With r2SCAN+D3(BJ), we obtain for the (110) surface of CdPo in F-43m (7.1 Å film) (remark: doubtful: it includes the strain energy of another functional's geometry) a surface energy of 0.3 J/m².
With r²SCAN, we obtain for yttrium-site rhodium in M-yttrium tantalate (1 out of 4) a theoretical widest gap near the Fermi level of 1.780 eV and a theoretical gap between filled and empty levels of 1.780 eV. Experimentally, undoped YTaO4 (C2/c) has an optical gap of 5.0 eV (single crystal, absorption edge from Tauc plots of polarized transmittance).
Calculations on an ordered W<sub>0.625</sub>Mo<sub>0.375</sub>(110) slab in #123 (film thickness 6.7 Å) with r²SCAN yield a work function of 4.8 eV.
Calculations on UCuPO in #129 with r²SCAN yield a theoretical band gap of 0.0 eV.
With HSE, we obtain for a BaFeTeO<sub>6</sub>(11-20) slab in #149 (film thickness 7.6 Å) a net moment of 0.4 μB per atom.
Calculations on an Ag<sub>8</sub>Ga(100) slab in #139 (film thickness 8.5 Å) with GGA-PBEsol yield a density of states within about 0.2 eV of the Fermi level of 0.326 states/eV per atom.
With vdW-DF2, we obtain for an Au<sub>3</sub>SnSb<sub>2</sub>(100) slab in #139 (film thickness 4.0 Å) a work function of 4.7 eV.
With HSE, we obtain for Pb substituting for Bi in a sheet of SiBiTe3 (1 in 6) a theoretical widest gap near the Fermi level of 1.556 eV, a net spin moment of the cell of 1 μB and a largest spin moment on one atom of 0.068 μB.
Calculations on magnesium-site tin in MgIn<sub>8</sub> in #139 (1 out of 4) with r²SCAN yield a lattice constant a of 9.735 Å, a lattice constant c of 4.900 Å, a mean distance from the doped site to its 12 nearest neighbours of 3.321 Å and a change in volume per atom of 1.078 %.
With GGA-PBEsol, we obtain for aluminum-site germanium (site 1 of 2) in α′-alane (1 out of 18) a substitution energy of 2.5 eV.
Calculations on Li<sub>2</sub>AlGaTeSe<sub>3</sub> in #1 with PET-OMat-S (machine-learned potential) yield a bulk modulus of 33 GPa.
With GGA-PBEsol, we obtain for Bi substituting for Sb in AuSnSb in F-43m (1 in 8) a density of states within about 0.4 eV of the Fermi level of 0.380 states/eV per atom.